Simulation summary

Calculations on SrRh2B2 [I4/mmm] with DFT-r2SCAN yield a volume per atom of 16 Å³/atom. Measurements on SrRh2B2 (Fddd) find a volume of 15.02 Å³/atom (diffraction).